| crystal | symmetry | system | theory | remark | result | measured |
|---|---|---|---|---|---|---|
| ZnN6 | P21/c, No. 14 | (100)-plane biaxial strain: +0.5% | rVV10 | - | lowest optical-branch frequency at the BZ center (negative for an imaginary mode) 30.81 cm-1 | - |
| Ge5Si3 | Cm, No. 8 | (010)-plane biaxial strain: +1% | PET-OMat-S (machine-learned potential) | - | lowest optical-branch frequency at the BZ center (negative for an imaginary mode) 71.93 cm-1 | - |
| Ga2PSb | C2/m, No. 12 | - | LDA | - | mean atomic volume 19.4 Å3/atom | - |
| Hf3Si2 | P4/mbm, No. 127 | +1% (001) biaxial strain, out-of-plane dimension fixed | MS-PBEl | - | electronic density of states near the Fermi level (within about 0.2 eV) 0.709 states/eV per atom; E_strain 3.762 meV/atom; mean in-plane stress (negative in compression) 3.470 GPa | - |
| Li2SnSSe2 | Imm2 | - | r2SCAN | without LO-TO splitting | highest-frequency Γ mode without LO–TO splitting 352 cm-1 | - |
| KNaCdO2 | C2/m | - | B3LYP | - | calculated E_g 2.73 eV | - |
| InAl3N4 | Amm2, No. 38 | - | r2SCAN | - | mean atomic volume 11.6 Å3/atom | - |
| Y2IrSi | Amm2, No. 38 | - | rev-vdW-DF2 | - | mean atomic volume 21.7 Å3/atom | - |
| CrSiTe3 | R-3 | - | rVV10 | without LO-TO splitting | highest-frequency Γ mode without LO–TO splitting 484 cm-1 | highest zone-centre phonon 518.4 cm⁻¹ (single crystal, high-resolution Raman) |
| CsK4CuO2Se | P4/mmm, No. 123 | - | PBEsol | doubtful | ε(0) 9.0 | - |
| Ba2ReH7 | Cm | -1.6% biaxial strain in the (001) plane | r2SCAN | - | lowest optical-branch frequency at the BZ center (negative for an imaginary mode) 76.19 cm-1; orientationally averaged electronic relative permittivity ε_r,∞ 4.197; isotropically averaged refractive index n(λ → ∞) 2.049 | - |
| EuNiZnAl2 | Fmm2, No. 42 | - | r2SCAN | - | magnetic moment per atom 1.39 μ_B/atom | - |